First-principles data

| formula | symmetry | case | functional | remark | result | experiment |
|---|---|---|---|---|---|---|
| ordered PbHf0.5Zr0.5O3 | P1, #1 | - | GW (G0W0 from r²SCAN) | doubtful: the cells may differ in a second way, such as a distortion that only some of them made, so their differences needn't come from the stated change | theoretical band gap 3.33 eV | - |
| intermetallic SrCaBi3 | C2/c, #15 | - | PBEsol | - | longitudinal speed of sound in a polycrystal 2.855 km/s; transverse speed of sound in a polycrystal 1.475 km/s; elastic Debye temperature 153.4 K | - |
| BaSnBiTaO6 | Cm, #8 | - | r²SCAN+rVV10 | - | electron effective mass 0.67 electron masses | - |
| ordered Sr3Sn0.5Si0.5O | Fm-3m, #225 | - | PBEsol+D3(BJ) | - | shear modulus (Hill average) 46.14 GPa; Young's modulus (Hill average) 109.2 GPa; highest zone-centre vibration of the computed cell 376.7 cm⁻¹; Poisson's ratio (Hill average) 0.183; longitudinal speed of sound in a polycrystal 5.020 km/s; transverse speed of sound in a polycrystal 3.126 km/s | - |
| intermetallic SrAgZn2Ga | Imm2, #44 | - | WC | - | density of states within about 0.2 eV of the Fermi level 0.498 states/eV per atom | - |
| intermetallic ScRhAu2 | P4/mmm, #123 | - | PBEsol | without LO-TO splitting | highest zone-center phonon 230 cm⁻¹ | - |
| Rb2MnI4 (rubidium manganese iodide) | I4/mmm, #139 | - | r²SCAN+rVV10 | doubtful: it includes the strain energy of another functional's geometry | formation energy -1.54 eV per atom | - |
| Ti4CrC4 | I4/m | - | PBEsol | without LO-TO splitting | highest zone-center phonon 723 cm⁻¹ | - |
| MgLu3O (magnesium lutetium oxide) | Pm-3m, #221 | +1% (111) biaxial strain | HSE06 | - | theoretical band gap 0.00 eV | - |
| Ca3LaFe4C4 (calcium lanthanum iron carbide) | I4mm, #107 | (100) biaxial strain, ε∥ = -1.5%, ε⊥ = 0 | SevenNet-0 (machine-learned potential) | without LO-TO splitting | highest zone-center phonon 476 cm⁻¹ | - |
| CuHg2GaTe4 | Cm | - | MACE-MPA-0 (machine-learned potential) | - | lowest optical phonon at the zone centre (negative if imaginary) 24.48 cm⁻¹ | - |
| AlB2-type YSi2 | - | +2.4% strain applied along the [1-100] axis | r²SCAN | - | volume 19.0 Å³ per atom | unstrained YSi2 (P6/mmm): volume 17.53 Å³/atom (diffraction) |
| CsScGeBr6 | P312 | at 2 GPa | r²SCAN | - | lattice constant a 7.115 Å; lattice constant c 6.985 Å; density 3.958 g/cm³; mean distance to the nearest neighbour 2.740 Å; shortest distance from Br to its first shell of neighbours 2.642 Å; longest distance from Br to its first shell of neighbours 2.761 Å | - |
| intermetallic TaMoW6 | P4/mmm, #123 | - | WC | doubtful: it includes the strain energy of another functional's geometry | formation energy -0.06 eV per atom | - |
| SnPb4S2Te3 | Cm, #8 | - | SevenNet-0 (machine-learned potential) | - | shear modulus (Hill average) 9.60 GPa; Young's modulus (Hill average) 26.03 GPa; Poisson's ratio (Hill average) 0.356; longitudinal speed of sound in a polycrystal 2.422 km/s; transverse speed of sound in a polycrystal 1.145 km/s; elastic Debye temperature 121.3 K | - |
| Zn2Pb3S3Se2 | R-3m, #166 | - | HISS | - | theoretical smallest direct gap 1.236 eV; hole mass (harmonic mean over directions) 0.244 m_e | - |